Computed values

- Sc$_2$BAlN$_4$ (R3m): LDA computed E$_{gap}$ 0.00 eV
- CaCd2P2 (P-3m1): HSE06 computed E$_{gap}$ 1.81 eV [lab value: band gap 1.58 eV (powder, photoluminescence)]
- platinum sulfide (PtS) (P4$_2$/mmc), under 2.5 GPa: HSE06@PBE computed E$_{gap}$ 1.56 eV [lab value: PtS (tetragonal, B17, P42/mmc): band gap 0.64 eV (polycrystal, thermal gap, p-type)]
- ScCu$_2$ intermetallic (I4/mmm): PW91 computed E$_{gap}$ 0.00 eV
- BN (F-43m), -4.5% biaxial strain in the (001) plane, other dimensions held: GW (G₀W₀@PBE) computed E$_{gap}$ 5.71 eV [lab value: unstrained BN (zincblende, F-43m): band gap 6.4 eV (300 K)]
- fluorite-type SrCl2 (Fm-3m): GW (G₀W₀@LDA) computed E$_{gap}$ 7.69 eV [lab value: band gap 7.5 eV]
- ordered Zn$_{0.25}$Hg$_{0.75}$S (P$\bar{4}$3m): PBEsol computed E$_{gap}$ 0.00 eV
- rock-salt ZnO (Fm-3m): HSE06 computed E$_{gap}$ 2.67 eV [lab value: ZnO (wurtzite, P63mc): band gap 3.2 eV]
- zinc-blende AlP, uniaxially strained by +2% along [111], zero transverse strain: HSE06@PBE computed E$_{gap}$ 2.28 eV [lab value: unstrained AlP (F-43m): band gap 2.45 eV (300 K, indirect absorption edge)]
- HgAl2S4 (I-4): SCAN computed E$_{gap}$ 2.64 eV
- scandium yttrium nitride (Sc$_3$YN) (Pm$\bar{3}$m): revPBE computed E$_{gap}$ 0.00 eV
- ordered Ga$_{0.5}$Al$_{0.5}$Sb (P$\bar{4}$m2), +1.2% isotropic strain within the (001) plane: PBEsol+D3(BJ) computed E$_{gap}$ 0.36 eV
- ordered GaAs$_{0.75}$Sb$_{0.25}$ (I$\bar{4}$2m): HSE06 computed E$_{gap}$ 1.07 eV [lab value: GaAs0.75Sb0.25 (alloy, F-43m): band gap 1.08 eV (film, 300 K, photoemission)]
- cubic K$_3$Bi: GLLB-SC computed E$_{gap}$ 1.94 eV
- ZnGeN$_2$ (R$\bar{3}$m), ε$_{biax}$ = +1% in the (0001) plane, all other strains zero: PBE+U computed E$_{gap}$ 0.72 eV [lab value: unstrained ZnGeN2 (Pna21): band gap 3.2 eV (powder, diffuse reflectance at room temperature)]
- scandium gallium nitride (Sc$_2$GaN$_3$) (Immm): WC computed E$_{gap}$ 0.78 eV